Measurements on UAsTe (I4/mmm) find a saturation moment per atom of 0.43 μB (magnetization). hybrid DFT (HSE06) predicts that UAsTe (P4/nmm) (remark: doubtful: the cells may be in different spin or electronic states, so their differences needn't come from the stated change) has a net spin moment of 0.9 μB/atom.

DFT (PBEsol) predicts that Fe3PtNi4 (Pmmm) has a net spin moment of 1.4 μB/atom.